DFT results

hexagonal La₂O₃, (0001) surface, 6.2 Å slab; PBE; mean distance to the nearest neighbour: 2.436 Å; distance between the film's outermost nuclei: 4.297 Å; shortest distance between two atoms: 2.360 Å
InGa₂Bi₃ (I4̄m2); PET-OMat-S (machine-learned potential); lowest optical phonon at the zone centre (negative if imaginary): 22.22 cm⁻¹
NaZnSb (P4/nmm); PET-OMat-S (machine-learned potential); volume: 25 Å³/atom [lab value: volume 24.61 Å³/atom (diffraction)]
Al2O3 (R-3), neutral Al vacancy (site 3 of 3), 40-atom cell, Al-rich; RPBE (remark: doubtful: it includes the strain energy of another functional's geometry); formation energy: 10.4 eV
InCr3O4Cl4, sheet; PBE; lattice constant a: 3.910 Å; lattice constant b: 6.653 Å; mean distance to the nearest neighbour: 2.142 Å; height between the outermost atoms: 5.278 Å; mean distance from Cr to its 4 nearest neighbours: 2.023 Å
HfZr₃Se₄Te₄, two-dimensional structure; PBE; mean distance to the nearest neighbour: 2.757 Å; height between the outermost atoms: 3.388 Å; lattice constant a: 7.737 Å; mean distance from Hf to its 6 nearest neighbours: 2.790 Å; mean distance from Zr to its 6 nearest neighbours: 2.808 Å
Al₂S₃ (Cc), neutral aluminum vacancy (VAl) (site 2 of 2), S-rich limit, 30-atom supercell; PBE; formation energy: 2.3 eV
S-phase MgCuAl₂; r2SCAN; calculated band gap: 0.0 eV
GaBSb₂ (R3m), neutral antisite antimony on the boron sublattice (SbB), calculated in a cell of 28 atoms; PBE; density of states within about 0.4 eV of the Fermi level: 0.118 states/eV per atom
Cs6Y2ScAs3Se3 (P-62m); PET-OMAD-S (machine-learned potential); volume: 43 Å³/atom
wurtzite AlSb, (112̄0) surface, 8.7 Å slab; PBEsol; electron affinity: 3.9 eV [lab value: AlSb (zincblende, F-43m): electron affinity 3.65 eV]
Ge₆S₂SeTe₃ (P1), phosphorus incorporated on the sulfur sublattice (PS) (site 1 of 2), 1 of 4 replaced; r2SCAN (remark: doubtful: it includes the strain energy of another functional's geometry); substitution energy: 0.8 eV